Calculated properties

crystal  space group  system  functional  remark  result  experiment
Li₂MgIn₃  Pmma  -  DFT (r2SCAN)  -  width of the hyperbolic energy window 0.00 eV; C* value in CIELAB colour space 1; lightness L* 91; CIELAB a* 1; b* color value (+ yellow, − blue) 0.00; minimum principal-axis plasma energy ħω_p,min 4.52 eV  -
Al₄As₂O₉  Pbam  -  r²SCAN+rVV10  -  V/N 11.2 Å³ per atom  -
Fr₂PoO₃  Pnma  -  DFT (r2SCAN)  -  magnetization M 0.00 μ_B/atom  -
Rb₃Lu(PO₄)₂  P3̄m1  -  DFT (r2SCAN)  -  ΔE_f -2.78 eV atom⁻¹  -
KSn₂As₂  P6₃/mmc  -  r²SCAN+rVV10  -  volumetric mass density 5.05 g/cm3; crystal binding energy relative to isolated atoms 3.16 eV atom⁻¹; DOS at the Fermi level 0.334 per eV per atom  -
Th₂PtGe₂  P4̄m2  -  DFT (r2SCAN)  -  volumetric mass density 10.43 g/cm3; crystal binding energy relative to isolated atoms 6.02 eV atom⁻¹; DOS at the Fermi level 0.314 per eV per atom  -
Tl₃SI  R3c  -  r²SCAN+rVV10  -  V/N 36.5 Å³ per atom  -
KAu₂Bi  Cmcm  -  r²SCAN+rVV10  -  V/N 29.6 Å³ per atom  -
Ta₅AlC₄  R3̄m  -  DFT (r2SCAN)  -  solar absorptance α_s (flat surface) 41 %; localized surface plasmon resonance quality factor −ε_1/ε_2 at 633 nm 0.09; reflectance R at λ = 633 nm 57 %; T_vis (daylight, 10 nm thick film) 25 %; reflectance difference between polarizations at 633 nm 16 points  -
MnPdAs  P6̄2m  -  DFT (r2SCAN)  -  V/N 16.1 Å³ per atom  -
HfTiH₃  Cmme  -  DFT (PBEsol)  -  ΔE_f -0.52 eV atom⁻¹  -
KInO₂  I4̄2d  -  DFT (r2SCAN)  -  ΔE_f -1.71 eV atom⁻¹  -
TeO₂  P4̄2₁m  -  r²SCAN+rVV10  without LO-TO splitting  highest phonon wavenumber at q = 0 (without LO–TO splitting) 787 1/cm  TeO2 (P41212): highest zone-centre phonon 786 cm⁻¹ (at 85 K, by Raman scattering, on a single crystal)
HfNiIr₆  P4/mmm  -  DFT (r2SCAN)  -  ΔE_f -0.34 eV atom⁻¹  -
PbBiTe  P3m1  compare: mixture  DFT (PBE)  -  V_atom (PBE) 34.39 Å³ per atom; formation energy ΔE_f at the Perdew–Burke–Ernzerhof level 0.012 eV atom⁻¹  -
kyawthuite (BiSbO₄)  -  -  hybrid DFT (HSE06)  -  V/N 13.2 Å³ per atom  volume 12.86 Å³/atom (293 K, diffraction)